First-principles data

crystal & space group & case & measured & method & volume per atom [Å^3/atom] \\
\hline
Zn3MoO6 & R3, No. 146 & +2% equibiaxial strain in (0001) & - & PET-MAD-S 1.6 (machine-learned potential) & 12 \\
Sn2GePb9 & P3m1, No. 156 & - & - & DFT-LDA & 35 \\
Ti3Ir & Fm-3m, No. 225 & - & Ti3Ir (Pm-3n): volume 15.64 Å³/atom (diffraction) & DFT (PBEsol) & 15 \\
Hf2ZrLiN & P4/mmm, No. 123 & - & - & DFT (PBEsol) & 17 \\